Calculated properties

* HfNiCuAl [No. 164]: HSE volume 14.8 Å³ per atom
* Sb₃Te₄ [No. 166]: rev-vdW-DF2 volume 32.3 Å³ per atom
* Ti₂Ru₇ [No. 69]: PET-OMat-S (machine-learned potential) volume 14.8 Å³ per atom
* MgIn₇La₄Pt₂Li₂ [No. 1], -1% equibiaxial strain in (001): PET-OMAD-S (machine-learned potential) volume 23.0 Å³ per atom
* HgCd₆S₇ [No. 160]: HSE volume 25.6 Å³ per atom
* cubic PbVO₃: PET-OMat-S (machine-learned potential) volume 12.2 Å³ per atom [experiment: PbVO3 (P4mm): volume = 13.53 Å³/atom (300 K, diffraction)]
* LiBaSbICl₅ [No. 1]: PET-OMat-S (machine-learned potential) volume 32.0 Å³ per atom
* SrIrNi [Imma], +1.6% uniaxial strain along [100]: r²SCAN volume 17.9 Å³ per atom
* Ta₃SnO₈ [No. 3]: PET-OMat-S (machine-learned potential) volume 13.0 Å³ per atom
* ZrTaSiGe [No. 47]: MACE-MPA-0 (machine-learned potential) volume 17.5 Å³ per atom
* Y₃Ta₂N₅O₂ [No. 139], at p = 5 GPa: rMS-RPBEl volume 13.1 Å³ per atom
* C₁₈H₁₀Cl₂ [No. 2], at p = 2 GPa: CHGNet 0.3.0+D3(BJ) (machine-learned potential) (remark: doubtful: it relaxed to a cell whose proportions differ from the given one's by over 8%) volume 9.0 Å³ per atom [experiment: C18H10Cl2 (P-1) at ambient pressure: volume = 10.80 Å³/atom (293 K, diffraction)]
* Ba₂AgAuIn [No. 44], under uniaxial strain of +2.4% in the [010] direction: GGA-PBEsol volume 29.9 Å³ per atom
* HfTaS₂Te₂ [No. 156]: rVV10 volume 25.2 Å³ per atom
* chalcopyrite copper aluminum disulfide, -2% equibiaxial strain in (110): GGA-PBEsol volume 17.7 Å³ per atom [experiment: unstrained CuAlS2 (I-42d): volume = 18.57 Å³/atom (diffraction)]
* La₂PdHgSb₂O₂ [No. 115]: r²SCAN volume 22.2 Å³ per atom
* FeCoNi₆B₄ [No. 38]: r²SCAN volume 8.6 Å³ per atom
* LaScOS₂ [No. 129]: r²SCAN volume 20.4 Å³ per atom
* NbSi₅C₆ [No. 115]: r²SCAN volume 11.0 Å³ per atom
* CdMg₂ZnS₄ [No. 156]: optPBE-vdW volume 23.2 Å³ per atom
* BaSrHg₂Sb₂ [No. 164], at p = 4 GPa: PET-OMAD-S (machine-learned potential) volume 27.7 Å³ per atom
* Co₂PtCu₂Al₃ [No. 25]: MACE-MPA-0 (machine-learned potential) volume 12.6 Å³ per atom
* AgAu₃Pb [No. 15]: GGA-PBEsol volume 18.9 Å³ per atom
* GdAu₂Pb [No. 225]: PET-OMat-S (machine-learned potential) volume 23.3 Å³ per atom